Relaxed structures from a DFT study of interstitial Pt in Bi2Se3 (R-3m)

They can include metastable forms and reference structures, such as a clean host or a free molecule. Learned potentials proposed many of the starting structures, and made any amorphous part.

A periodic cell (Bi38PtSe57, charge +4), relaxed in r2SCAN+rVV10:
96
Lattice="-4.1447 9.5717 -9.76 -14.5063 3.5894 0 -4.1447 11.9646 9.76" pbc="T T T"
Bi -12.443 11.907 -7.826
Bi -16.601 11.964 -7.818
Bi -6.186 8.39 -7.737
Bi -8.279 11.975 -7.738
Se -14.521 10.762 -6.264
Se -12.443 14.309 -6.277
Se -16.56 14.372 -6.284
Se -8.334 14.413 -6.265
Se -4.124 7.161 -6.225
Se -10.365 10.783 -6.218
Se -6.178 10.798 -6.23
Se -8.293 9.569 -3.554
Se -10.401 5.957 -3.533
Se -6.215 5.972 -3.543
Se -16.564 9.584 -3.498
Se -12.456 9.594 -3.536
Se -4.121 9.555 -3.544
Se -14.534 13.22 -3.508
Se -10.364 13.22 -3.52
Se -6.208 13.183 -3.55
Se -8.24 16.736 -3.486
Se -16.575 16.756 -3.516
Se -12.428 16.989 -3.469
Bi -8.301 4.78 -2.024
Bi -10.394 8.364 -2.024
Bi -6.23 8.36 -2.018
Bi -16.613 11.966 -1.966
Bi -12.448 12.001 -2.003
Bi -8.301 11.97 -2.027
Bi -18.688 15.538 -2.003
Bi -14.574 15.594 -1.975
Bi -12.455 4.784 -1.912
Bi -4.135 4.848 -1.938
Bi -14.484 8.38 -1.942
Bi -6.19 15.528 -1.937
Bi -10.237 15.561 -1.892
Bi -16.587 19.092 -1.895
Bi -8.213 19.091 -1.899
Bi -12.399 19.156 -1.529
Se -2.086 3.543 -0.051
Se -8.283 7.116 -0.093
Se -10.406 10.805 -0.09
Se -6.181 10.81 -0.083
Se -8.315 14.382 -0.062
Se -10.349 3.64 0.05
Se -6.217 3.592 -0.001
Se -12.413 7.191 -0.01
Se -4.148 7.214 -0.007
Se -14.458 10.753 0.037
Se -16.595 14.393 -0.004
Se -18.636 17.917 0.004
Se -16.576 21.504 0.006
Se -8.311 21.529 0.008
Se -20.772 21.556 -0.038
Se -12.408 14.338 0.061
Se -14.544 17.91 0.083
Se -10.319 17.914 0.088
Se -12.441 21.603 0.092
Bi -8.325 9.563 1.528
Bi -10.342 5.901 1.896
Bi -6.295 5.919 1.92
Bi -14.485 5.988 1.912
Bi -16.622 9.607 1.934
Bi -12.511 9.628 1.897
Bi -4.137 9.628 1.891
Bi -14.534 13.192 1.936
Bi -10.487 13.158 1.892
Bi -6.15 13.125 1.974
Bi -8.277 16.72 2.002
Bi -16.543 16.772 2.002
Bi -12.423 16.75 2.026
Bi -18.617 20.344 1.967
Bi -14.494 20.359 2.018
Se -14.512 8.407 3.465
Se -10.155 8.503 3.469
Se -6.407 8.479 3.469
Se -8.297 11.73 3.468
Se -16.635 11.977 3.474
Se -12.484 11.983 3.484
Se -14.516 15.537 3.548
Se -10.36 15.5 3.519
Se -6.191 15.5 3.507
Se -18.656 15.552 3.514
Se -16.604 19.164 3.543
Se -12.431 19.151 3.554
Pt -8.289 9.573 4.879
Se -6.425 10.644 6.291
Se -10.172 10.668 6.289
Se -14.451 10.761 6.284
Se -16.573 14.33 6.294
Se -12.39 14.306 6.263
Se -8.28 14.409 6.275
Se -18.67 17.937 6.283
Bi -14.463 13.13 7.825
Bi -10.284 13.228 7.838
Bi -6.236 13.246 7.863

A periodic cell (Bi38PtSe57, charge +2), relaxed in r2SCAN+rVV10:
96
Lattice="-4.1447 9.5717 -9.76 -14.5063 3.5894 0 -4.1447 11.9646 9.76" pbc="T T T"
Bi -6.209 8.385 -7.776
Bi -16.598 11.97 -7.817
Bi -12.428 11.967 -7.797
Bi -8.283 11.968 -7.782
Se -14.517 10.781 -6.252
Se -6.187 10.787 -6.252
Se -16.547 14.375 -6.282
Se -12.39 14.38 -6.266
Se -8.273 14.382 -6.273
Se -4.141 7.167 -6.244
Se -10.36 10.784 -6.226
Se -10.39 5.964 -3.506
Se -6.218 5.968 -3.532
Se -16.566 9.559 -3.507
Se -12.436 9.584 -3.514
Se -8.277 9.568 -3.53
Se -4.108 9.571 -3.529
Se -14.491 13.199 -3.517
Se -10.348 13.201 -3.515
Se -6.199 13.18 -3.524
Se -8.245 16.734 -3.482
Se -16.563 16.794 -3.496
Se -12.417 16.982 -3.542
Bi -8.294 4.783 -1.977
Bi -4.149 4.783 -1.963
Bi -10.368 8.367 -1.983
Bi -6.207 8.361 -1.998
Bi -16.566 11.96 -1.99
Bi -12.419 11.992 -1.979
Bi -8.28 11.969 -1.99
Bi -18.648 15.558 -1.983
Bi -14.572 15.596 -1.969
Bi -12.461 4.792 -1.91
Bi -14.485 8.369 -1.941
Bi -6.211 15.534 -1.911
Bi -10.278 15.57 -1.917
Bi -8.271 19.098 -1.904
Bi -16.619 19.183 -1.854
Bi -12.469 19.156 -1.671
Se -2.078 3.533 -0.051
Se -8.269 7.143 -0.067
Se -6.178 10.792 -0.069
Se -16.497 14.417 -0.091
Se -8.347 14.384 -0.056
Se -6.216 3.589 0.001
Se -12.411 7.191 -0.003
Se -4.101 7.172 -0.049
Se -14.44 10.75 0.026
Se -10.359 10.781 -0.045
Se -10.362 17.935 0.047
Se -16.62 21.543 0.05
Se -8.311 21.524 0.006
Se -20.787 21.555 -0.024
Se -10.354 3.646 0.054
Se -12.373 14.331 0.058
Se -18.731 17.888 0.093
Se -14.543 17.924 0.07
Se -12.453 21.572 0.068
Bi -8.252 9.559 1.671
Bi -10.297 5.945 1.932
Bi -14.477 5.977 1.912
Bi -6.176 5.953 1.875
Bi -4.103 9.532 1.855
Bi -16.566 9.568 1.928
Bi -12.45 9.618 1.907
Bi -10.443 13.145 1.92
Bi -14.511 13.181 1.912
Bi -6.149 13.117 1.971
Bi -16.579 16.748 1.984
Bi -12.441 16.748 1.99
Bi -8.302 16.723 1.981
Bi -18.661 20.344 1.991
Bi -14.514 20.357 1.999
Se -6.162 8.395 3.361
Se -14.479 8.387 3.473
Se -10.176 8.486 3.529
Se -8.303 11.731 3.543
Se -16.578 11.95 3.461
Se -12.476 11.981 3.484
Se -18.663 15.51 3.497
Se -14.522 15.536 3.524
Se -10.374 15.515 3.517
Se -6.23 15.516 3.519
Se -16.613 19.145 3.53
Se -12.445 19.148 3.532
Pt -8.287 9.571 4.881
Se -6.399 10.657 6.233
Se -14.505 10.784 6.3
Se -16.604 14.346 6.29
Se -12.448 14.333 6.274
Se -8.332 14.335 6.267
Se -18.681 17.929 6.284
Se -10.414 10.748 6.4
Bi -14.517 13.165 7.834
Bi -6.28 13.199 7.83
Bi -10.4 13.19 7.885

A periodic cell (Bi38PtSe57), relaxed in r2SCAN+rVV10:
96
Lattice="-4.1447 9.5717 -9.76 -14.5063 3.5894 0 -4.1447 11.9646 9.76" pbc="T T T"
Bi -16.588 11.938 -7.861
Bi -12.427 11.913 -7.851
Bi -8.298 11.993 -7.79
Se -14.52 10.631 -6.366
Se -4.141 7.155 -6.283
Se -6.221 10.755 -6.27
Se -16.593 14.332 -6.279
Se -12.462 14.349 -6.264
Se -8.254 14.37 -6.274
Se -10.368 10.85 -6.223
Pt -13.431 14.652 -3.85
Se -14.6 12.576 -3.846
Se -12.253 16.827 -3.626
Se -10.353 5.974 -3.49
Se -6.215 5.958 -3.492
Se -16.602 9.517 -3.488
Se -12.38 9.536 -3.479
Se -4.162 9.529 -3.521
Se -8.284 9.556 -3.499
Se -10.286 13.142 -3.528
Se -6.22 13.147 -3.522
Se -8.266 16.742 -3.495
Se -16.59 16.792 -3.472
Bi -12.47 12.013 -2.068
Bi -16.612 11.93 -1.963
Bi -18.667 15.554 -1.973
Bi -10.365 15.559 -1.977
Bi -12.424 4.78 -1.937
Bi -8.288 4.784 -1.931
Bi -4.151 4.754 -1.929
Bi -14.495 8.374 -1.928
Bi -10.341 8.37 -1.921
Bi -6.218 8.364 -1.947
Bi -8.282 11.953 -1.943
Bi -6.214 15.537 -1.949
Bi -8.294 19.141 -1.942
Bi -16.607 19.166 -1.945
Bi -12.45 19.216 -1.859
Bi -14.571 15.699 -1.754
Se -16.544 14.32 -0.07
Se -18.642 17.867 -0.053
Se -10.369 3.588 -0.001
Se -6.224 3.577 0.018
Se -2.064 3.581 -0.009
Se -8.275 7.149 0.02
Se -4.165 7.145 0.023
Se -12.436 7.168 -0.001
Se -6.188 10.737 -0.01
Se -14.487 10.775 -0.024
Se -10.378 10.779 -0.033
Se -8.272 14.342 -0.011
Se -12.433 14.378 0.021
Se -10.364 17.934 -0.014
Se -20.731 21.516 -0.027
Se -12.44 21.513 -0.014
Se -8.29 21.522 -0.006
Se -16.567 21.557 0.019
Se -14.502 18.116 0.114
Bi -18.658 20.272 1.85
Bi -14.511 5.967 1.929
Bi -10.387 5.985 1.938
Bi -6.184 6.011 1.917
Bi -16.54 9.577 1.914
Bi -12.432 9.574 1.909
Bi -8.306 9.58 1.893
Bi -4.138 9.572 1.917
Bi -6.232 13.139 1.909
Bi -14.486 13.152 1.92
Bi -10.375 13.164 1.907
Bi -12.43 16.745 1.941
Bi -8.295 16.725 1.919
Bi -10.361 20.322 1.944
Bi -16.584 16.739 1.952
Bi -14.497 20.35 1.998
Se -14.488 8.365 3.48
Se -10.358 8.384 3.477
Se -6.186 8.408 3.456
Se -16.562 11.953 3.476
Se -12.426 11.959 3.479
Se -8.293 11.955 3.467
Se -18.646 15.545 3.488
Se -14.505 15.544 3.489
Se -10.359 15.542 3.488
Se -6.217 15.529 3.457
Se -16.6 19.115 3.489
Se -12.415 19.142 3.524
Se -14.506 10.781 6.26
Se -10.36 10.778 6.28
Se -6.231 10.772 6.281
Se -8.287 14.345 6.259
Se -16.574 14.352 6.264
Se -12.435 14.358 6.262
Se -18.644 17.945 6.264
Bi -14.507 13.172 7.828
Bi -10.368 13.174 7.819
Bi -6.2 13.173 7.818

A periodic cell (Bi38PtSe57, charge +1, atomic moments summing to 0.7 μB), relaxed in r2SCAN+rVV10:
96
Lattice="-4.1447 9.5717 -9.76 -14.5063 3.5894 0 -4.1447 11.9646 9.76" pbc="T T T"
Bi -16.586 11.977 -7.813
Bi -12.445 11.973 -7.82
Bi -8.292 11.96 -7.832
Se -4.162 7.198 -6.266
Se -14.514 10.778 -6.256
Se -10.361 10.783 -6.254
Se -6.222 10.771 -6.267
Se -12.447 14.346 -6.261
Se -8.293 14.341 -6.267
Se -16.585 14.357 -6.256
Se -10.361 5.991 -3.485
Se -6.22 5.994 -3.484
Se -16.586 9.584 -3.479
Se -12.433 9.575 -3.498
Se -8.292 9.574 -3.489
Se -4.155 9.572 -3.479
Se -14.517 13.149 -3.491
Se -10.374 13.158 -3.507
Se -6.221 13.155 -3.493
Se -16.601 16.733 -3.494
Se -12.517 16.759 -3.525
Se -8.272 16.753 -3.497
Bi -14.569 15.545 -1.982
Bi -10.378 15.573 -1.978
Bi -12.525 19.112 -1.953
Bi -12.424 4.819 -1.907
Bi -8.285 4.794 -1.931
Bi -4.157 4.809 -1.929
Bi -14.504 8.394 -1.933
Bi -10.357 8.38 -1.931
Bi -6.227 8.392 -1.915
Bi -16.594 11.969 -1.908
Bi -12.433 11.953 -1.948
Bi -8.302 11.966 -1.938
Bi -18.686 15.531 -1.911
Bi -6.224 15.546 -1.95
Bi -16.617 19.147 -1.938
Bi -8.223 19.115 -1.878
Se -8.399 14.427 -0.082
Se -10.361 3.583 0.007
Se -6.225 3.556 -0.017
Se -2.071 3.573 -0.011
Se -12.437 7.182 0.003
Se -8.299 7.168 0.003
Se -4.152 7.209 0.037
Se -14.51 10.781 0.007
Se -10.357 10.774 0.015
Se -6.232 10.781 0.003
Se -12.407 14.345 0.044
Se -16.599 14.366 0.018
Se -14.493 17.962 -0.019
Se -10.377 17.973 -0.039
Se -20.735 21.533 0
Se -16.579 21.52 0.004
Se -12.438 21.531 -0.017
Se -18.673 17.92 0.056
Bi -10.473 13.231 1.837
Bi -14.505 5.982 1.946
Bi -10.369 5.981 1.939
Bi -6.225 5.954 1.935
Bi -16.588 9.553 1.934
Bi -12.45 9.579 1.934
Bi -8.301 9.55 1.941
Bi -14.556 13.159 1.931
Bi -6.341 13.242 1.868
Bi -16.497 16.828 1.878
Bi -12.407 16.797 1.949
Bi -8.319 16.795 1.926
Bi -14.487 20.39 1.948
Bi -10.365 20.36 1.921
Bi -4.175 9.57 2.017
Bi -18.657 20.353 1.961
Se -6.246 8.287 3.511
Se -14.509 8.373 3.498
Se -10.379 8.372 3.484
Se -16.589 11.899 3.491
Se -12.452 11.991 3.466
Se -14.474 15.593 3.463
Se -10.381 15.564 3.485
Se -6.261 15.599 3.474
Se -16.564 19.168 3.488
Se -12.431 19.172 3.506
Se -8.314 11.888 3.572
Se -18.024 15.334 3.785
Pt -5.847 11.69 4.014
Se -14.513 10.77 6.27
Se -10.428 10.754 6.265
Se -6.206 10.768 6.31
Se -16.537 14.339 6.319
Se -12.435 14.357 6.27
Se -8.292 14.38 6.272
Se -18.642 17.968 6.277
Bi -10.355 13.177 7.832
Bi -14.45 13.159 7.863
Bi -6.213 13.228 7.852
Se -4.146 11.966 9.756

A periodic cell (Bi38PtSe57, charge +3, atomic moments summing to 0.8 μB), relaxed in r2SCAN+rVV10:
96
Lattice="-4.1447 9.5717 -9.76 -14.5063 3.5894 0 -4.1447 11.9646 9.76" pbc="T T T"
Bi -12.437 11.935 -7.813
Bi -16.598 11.964 -7.816
Bi -8.282 11.974 -7.756
Bi -6.194 8.387 -7.749
Se -14.517 10.77 -6.258
Se -12.424 14.342 -6.271
Se -16.555 14.372 -6.282
Se -8.311 14.4 -6.265
Se -4.129 7.162 -6.23
Se -10.365 10.784 -6.22
Se -6.184 10.794 -6.236
Se -10.396 5.956 -3.523
Se -6.215 5.968 -3.539
Se -16.568 9.571 -3.501
Se -12.451 9.588 -3.528
Se -8.289 9.568 -3.545
Se -4.119 9.562 -3.536
Se -14.522 13.208 -3.511
Se -10.361 13.211 -3.521
Se -6.206 13.182 -3.539
Se -8.244 16.736 -3.483
Se -16.566 16.768 -3.508
Se -12.431 16.986 -3.492
Bi -8.297 4.776 -2.004
Bi -10.386 8.363 -2.01
Bi -6.221 8.358 -2.01
Bi -16.597 11.96 -1.971
Bi -12.441 11.996 -1.995
Bi -8.294 11.97 -2.013
Bi -18.671 15.548 -1.994
Bi -14.58 15.586 -1.96
Bi -12.456 4.785 -1.913
Bi -4.142 4.816 -1.946
Bi -14.489 8.375 -1.941
Bi -6.196 15.532 -1.926
Bi -10.258 15.563 -1.905
Bi -16.58 19.134 -1.895
Bi -8.238 19.096 -1.899
Bi -12.422 19.15 -1.577
Se -8.282 7.127 -0.083
Se -10.391 10.794 -0.074
Se -6.181 10.801 -0.078
Se -8.33 14.382 -0.06
Se -2.082 3.545 -0.043
Se -10.353 3.634 0.045
Se -6.217 3.589 0
Se -12.415 7.189 -0.007
Se -4.133 7.197 -0.02
Se -14.457 10.753 0.029
Se -16.554 14.401 -0.043
Se -18.676 17.905 0.045
Se -16.591 21.518 0.022
Se -8.309 21.526 0.009
Se -20.772 21.552 -0.028
Se -12.393 14.333 0.062
Se -14.543 17.914 0.08
Se -10.333 17.922 0.075
Se -12.443 21.588 0.084
Bi -8.303 9.566 1.578
Bi -10.326 5.922 1.911
Bi -6.249 5.938 1.903
Bi -14.485 5.983 1.915
Bi -16.602 9.589 1.932
Bi -12.485 9.62 1.901
Bi -4.144 9.581 1.898
Bi -14.529 13.185 1.926
Bi -10.466 13.151 1.906
Bi -6.143 13.129 1.962
Bi -12.43 16.745 2.014
Bi -8.282 16.719 1.996
Bi -16.56 16.757 1.995
Bi -18.634 20.344 1.973
Bi -14.504 20.357 2.012
Se -6.316 8.44 3.424
Se -14.498 8.398 3.47
Se -10.171 8.487 3.483
Se -8.292 11.728 3.494
Se -16.615 11.967 3.473
Se -12.48 11.979 3.484
Se -18.663 15.536 3.511
Se -14.518 15.534 3.54
Se -10.363 15.504 3.521
Se -6.202 15.508 3.512
Se -12.436 19.148 3.546
Se -16.606 19.153 3.538
Pt -8.289 9.571 4.88
Se -10.263 10.702 6.336
Se -6.407 10.656 6.279
Se -14.47 10.766 6.288
Se -16.586 14.336 6.291
Se -12.414 14.314 6.265
Se -8.3 14.373 6.272
Se -18.675 17.933 6.284
Bi -14.484 13.143 7.829
Bi -10.331 13.204 7.857
Bi -6.252 13.221 7.85

A periodic cell (Bi20PtSe30, charge +2), relaxed in r2SCAN+rVV10:
51
Lattice="-10.3616 3.5894 0 -4.1447 -4.7858 -9.76 -6.217 -5.9823 9.76" pbc="T T T"
Bi -8.298 -2.371 -7.765
Bi -12.401 -2.406 -7.748
Se -14.521 -3.573 -6.209
Se -6.242 -3.586 -6.198
Se -10.378 -3.547 -6.197
Se -12.456 0.008 -6.225
Se -16.622 -4.674 -3.471
Se -8.364 -4.796 -3.438
Se -12.458 -4.722 -3.447
Se -14.562 -1.192 -3.446
Se -10.402 -1.244 -3.437
Se -6.283 -1.233 -3.435
Bi -14.545 -5.987 -2.026
Bi -18.567 -5.969 -1.87
Bi -10.409 -5.97 -1.855
Bi -6.269 -5.942 -1.887
Bi -12.508 -2.41 -1.884
Bi -8.36 -2.415 -1.886
Bi -4.236 -2.407 -1.896
Bi -10.469 1.043 -1.799
Se -12.501 -7.207 0.026
Se -14.55 -3.651 -0.022
Se -12.362 0.039 0.016
Se -0.048 -0.007 -0.025
Se -16.58 -7.199 0.064
Se -8.333 -7.151 0.054
Se -10.417 -3.604 0.055
Se -6.261 -3.542 0.121
Se -8.37 -0.038 0.117
Se -4.277 -0.045 0.145
Bi -12.49 -4.878 1.914
Bi -14.705 -1.196 1.928
Bi -10.407 -8.406 1.993
Bi -8.412 -4.875 1.962
Bi -16.608 -4.839 1.955
Bi -10.342 -1.178 1.999
Bi -2.08 -1.195 2.029
Bi -6.154 -1.147 1.995
Se -12.534 -2.397 3.446
Se -14.546 -5.968 3.544
Se -10.426 -6.041 3.537
Se -6.265 -5.974 3.512
Se -4.169 -2.407 3.532
Se -8.431 -2.464 3.67
Pt -11.954 -3.223 5.689
Se -9.644 -3.35 5.806
Se -14.39 -3.491 6.221
Se -8.296 -7.242 6.366
Se -6.18 -3.665 6.371
Bi -8.109 -4.897 7.93
Bi -12.522 -4.813 7.87

A periodic cell (Bi20PtSe30), relaxed in r2SCAN+rVV10 with forces of up to 0.14 eV/Å left:
51
Lattice="-10.3616 3.5894 0 -4.1447 -4.7858 -9.76 -6.217 -5.9823 9.76" pbc="T T T"
Bi -12.444 -2.436 -7.857
Bi -8.277 -2.435 -7.872
Se -14.492 -3.625 -6.305
Se -10.332 -3.576 -6.314
Se -6.237 -3.591 -6.284
Se -12.454 -0.019 -6.305
Se -14.587 -1.192 -3.558
Se -16.577 -4.83 -3.512
Se -8.333 -4.785 -3.53
Se -12.46 -4.741 -3.497
Se -10.391 -1.189 -3.514
Se -6.214 -1.207 -3.51
Bi -14.52 -5.988 -1.953
Bi -10.4 -5.951 -1.983
Bi -6.242 -5.977 -1.977
Bi -12.488 -2.355 -1.965
Bi -8.307 -2.394 -1.974
Bi -4.191 -2.426 -1.961
Bi -18.628 -6.034 -1.941
Bi -10.378 1.165 -1.912
Se -6.252 -3.622 -0.052
Se -10.485 -3.544 -0.132
Se -16.585 -7.184 -0.035
Se -12.423 -7.194 -0.048
Se -8.295 -7.226 -0.025
Se -14.559 -3.567 -0.04
Se -4.119 -0.067 0.018
Se -12.437 -0.015 0.026
Se -8.271 -0.048 -0.004
Bi -8.462 -4.832 1.721
Bi -10.397 -8.408 1.904
Bi -16.61 -4.838 1.889
Bi -12.494 -4.824 1.878
Bi -10.403 -1.207 1.858
Bi -2.073 -1.218 1.926
Bi -6.233 -1.256 2.005
Bi -14.557 -1.238 1.992
Se -14.525 -6.018 3.441
Se -10.435 -5.993 3.426
Se -12.407 -2.406 3.428
Se -4.087 -2.383 3.517
Se -16.193 -2.679 3.737
Se -8.306 -2.095 3.689
Pt -7.056 -4.191 3.824
Se -8.302 -7.227 6.263
Se -14.451 -3.681 6.332
Se -10.386 -3.626 6.272
Se -6.247 -3.647 6.263
Bi -8.345 -4.842 7.833
Bi -12.416 -4.832 7.871
Se -16.567 -2.399 9.739

A periodic cell (Bi20PtSe30, charge +2), relaxed in r2SCAN+rVV10:
51
Lattice="-10.3616 3.5894 0 -4.1447 -4.7858 -9.76 -6.217 -5.9823 9.76" pbc="T T T"
Se -4.135 -4.751 -9.669
Bi -12.415 -2.449 -7.777
Bi -8.252 -2.394 -7.769
Se -6.192 -3.565 -6.251
Se -14.5 -3.628 -6.249
Se -10.331 -3.6 -6.23
Se -12.391 -0.026 -6.242
Se -16.602 -4.799 -3.488
Se -12.482 -4.754 -3.513
Se -8.323 -4.806 -3.499
Se -14.54 -1.181 -3.529
Se -10.377 -1.154 -3.5
Se -6.244 -1.196 -3.548
Bi -6.257 -5.972 -1.986
Bi -10.478 -5.936 -1.984
Bi -8.323 -2.376 -1.973
Bi -12.464 -2.334 -1.981
Bi -4.243 -2.333 -2.043
Bi -18.607 -6.054 -1.93
Bi -14.53 -5.945 -1.882
Bi -10.277 1.208 -1.901
Se -16.632 -7.176 -0.054
Se -8.296 -7.238 -0.057
Se -10.379 -3.621 -0.089
Se -6.145 -3.508 -0.103
Se -12.355 -0.008 0.048
Se -8.373 0.011 -0.042
Se -12.433 -7.116 0.061
Se -14.459 -3.587 0.057
Se -4.223 -0.075 0.108
Bi -8.243 -4.827 1.658
Bi -16.559 -4.82 1.889
Bi -12.489 -4.711 1.934
Bi -14.5 -1.18 1.891
Bi -10.455 -1.199 1.911
Bi -10.256 -8.42 1.993
Bi -6.126 -1.256 2.047
Bi -2.046 -1.208 1.972
Se -6.214 -5.988 3.36
Se -14.491 -5.963 3.495
Se -10.166 -5.838 3.502
Se -8.326 -2.618 3.545
Se -12.481 -2.347 3.487
Se -4.121 -2.39 3.551
Pt -8.292 -4.784 4.883
Se -8.262 -6.95 6.222
Se -6.419 -3.728 6.262
Se -14.468 -3.631 6.274
Se -10.373 -3.58 6.404
Bi -12.454 -4.797 7.87
Bi -8.342 -4.737 8.105

A periodic cell (Bi20PtSe30, charge +4), relaxed in HSE06:
51
Lattice="-10.3616 3.5894 0 -4.1447 -4.7858 -9.76 -6.217 -5.9823 9.76" pbc="T T T"
Bi -12.509 -2.432 -7.857
Bi -8.4 -2.289 -7.869
Se -14.452 -3.645 -6.274
Se -10.385 -3.517 -6.32
Se -5.964 -3.39 -6.348
Se -12.644 0.197 -6.306
Pt -4.144 -2.377 -4.891
Se -16.641 -4.734 -3.538
Se -12.44 -4.725 -3.514
Se -8.336 -4.728 -3.525
Se -5.999 -1.353 -3.476
Se -10.288 -1.247 -3.465
Se -14.453 -0.909 -3.488
Bi -6.341 -5.918 -2.066
Bi -18.708 -5.967 -2.017
Bi -10.428 -5.98 -2
Bi -14.561 -5.885 -2.013
Bi -12.299 -2.38 -1.971
Bi -8.29 -2.469 -1.884
Bi -10.245 1.134 -1.914
Bi -4.137 -2.368 -1.55
Se -12.494 -7.181 -0.156
Se -10.369 -3.539 -0.161
Se -8.183 -7.082 -0.148
Se -16.521 -7.235 -0.031
Se -8.34 0.094 0.007
Se -14.492 -3.602 0.139
Se -6.316 -3.648 0.126
Se -12.366 0.039 0.132
Se -4.119 0.083 0.068
Bi -10.362 -8.364 1.527
Bi -12.559 -4.763 1.948
Bi -16.569 -4.676 1.862
Bi -8.157 -4.807 2.041
Bi -10.301 -1.258 1.989
Bi -1.968 -1.252 1.956
Bi -14.431 -1.158 1.977
Bi -6.153 -1.179 1.995
Se -14.57 -5.893 3.445
Se -10.404 -6.236 3.466
Se -6.163 -6.003 3.498
Se -12.423 -2.417 3.49
Se -8.221 -2.403 3.518
Se -4.098 -2.326 3.496
Se -6.253 -3.616 6.242
Se -10.405 -3.497 6.248
Se -8.541 -7.34 6.323
Se -14.476 -3.625 6.295
Bi -12.35 -4.702 7.833
Bi -8.384 -4.692 7.781
Se -16.596 -2.437 9.668

A periodic cell (Bi20PtSe30, charge +3, net moment 1 μB), relaxed in HSE06 with forces of up to 0.11 eV/Å left:
51
Lattice="-10.3616 3.5894 0 -4.1447 -4.7858 -9.76 -6.217 -5.9823 9.76" pbc="T T T"
Bi -12.467 -2.403 -7.861
Bi -8.363 -2.295 -7.853
Se -12.549 0.112 -6.378
Se -14.455 -3.622 -6.282
Se -10.365 -3.527 -6.322
Se -5.985 -3.413 -6.325
Pt -4.142 -2.374 -4.892
Se -16.631 -4.739 -3.523
Se -12.444 -4.725 -3.493
Se -8.329 -4.744 -3.524
Se -10.297 -1.245 -3.452
Se -14.47 -0.913 -3.507
Se -6.095 -1.27 -3.405
Bi -6.328 -5.905 -2.063
Bi -18.696 -5.963 -2.002
Bi -10.41 -5.964 -1.989
Bi -14.551 -5.899 -2.003
Bi -12.32 -2.377 -1.931
Bi -8.276 -2.426 -1.888
Bi -10.281 1.137 -1.931
Bi -4.152 -2.352 -1.594
Se -12.472 -7.181 -0.13
Se -8.201 -7.085 -0.133
Se -10.411 -3.548 -0.106
Se -16.531 -7.195 0.011
Se -8.329 0.055 -0.034
Se -14.45 -3.593 0.084
Se -6.297 -3.646 0.11
Se -12.388 0.04 0.106
Se -4.126 0.075 0.061
Bi -10.347 -8.378 1.571
Bi -12.539 -4.764 1.909
Bi -16.584 -4.717 1.865
Bi -8.17 -4.824 2.04
Bi -14.448 -1.175 1.967
Bi -10.312 -1.243 1.98
Bi -6.163 -1.179 1.979
Bi -1.964 -1.233 1.961
Se -14.563 -5.895 3.428
Se -10.389 -6.228 3.484
Se -6.169 -5.987 3.5
Se -12.417 -2.417 3.472
Se -8.228 -2.401 3.499
Se -4.099 -2.335 3.475
Se -8.516 -7.318 6.302
Se -14.495 -3.614 6.3
Se -6.256 -3.609 6.264
Se -10.405 -3.518 6.255
Bi -12.391 -4.736 7.838
Bi -8.393 -4.712 7.775
Se -16.59 -2.43 9.675

A periodic cell (Bi20PtSe30, charge +2), relaxed in HSE06:
51
Lattice="-10.3616 3.5894 0 -4.1447 -4.7858 -9.76 -6.217 -5.9823 9.76" pbc="T T T"
Bi -12.398 -2.433 -7.89
Bi -8.332 -2.318 -7.83
Se -12.401 -0.032 -6.447
Se -14.451 -3.627 -6.285
Se -10.338 -3.568 -6.303
Se -5.969 -3.442 -6.273
Pt -4.142 -2.393 -4.884
Se -16.615 -4.772 -3.497
Se -8.319 -4.782 -3.526
Se -12.439 -4.747 -3.476
Se -10.307 -1.256 -3.46
Se -14.48 -0.93 -3.53
Se -6.243 -1.167 -3.318
Bi -6.32 -5.911 -2.055
Bi -18.695 -5.977 -1.978
Bi -10.385 -5.977 -1.962
Bi -14.532 -5.929 -1.979
Bi -12.324 -2.399 -1.896
Bi -8.299 -2.395 -1.873
Bi -10.313 1.117 -1.937
Bi -4.192 -2.347 -1.672
Se -12.443 -7.224 -0.097
Se -8.201 -7.096 -0.117
Se -10.467 -3.581 -0.058
Se -8.349 0.004 -0.074
Se -10.365 3.525 -0.061
Se -16.511 -7.182 0.067
Se -6.297 -3.673 0.11
Se -14.394 -3.599 0.051
Se -12.417 0.044 0.089
Se -4.134 0.063 0.054
Bi -10.304 -8.421 1.666
Bi -16.565 -4.784 1.865
Bi -12.533 -4.78 1.89
Bi -8.18 -4.86 2.046
Bi -10.331 -1.253 1.971
Bi -1.955 -1.257 1.96
Bi -14.471 -1.201 1.955
Bi -6.163 -1.2 1.97
Se -14.554 -5.924 3.449
Se -10.38 -6.249 3.523
Se -6.178 -5.985 3.517
Se -12.421 -2.434 3.472
Se -8.243 -2.409 3.487
Se -4.112 -2.361 3.469
Se -8.529 -7.329 6.265
Se -14.523 -3.611 6.299
Se -10.409 -3.552 6.274
Se -6.245 -3.622 6.286
Bi -8.404 -4.728 7.791
Bi -12.459 -4.747 7.883
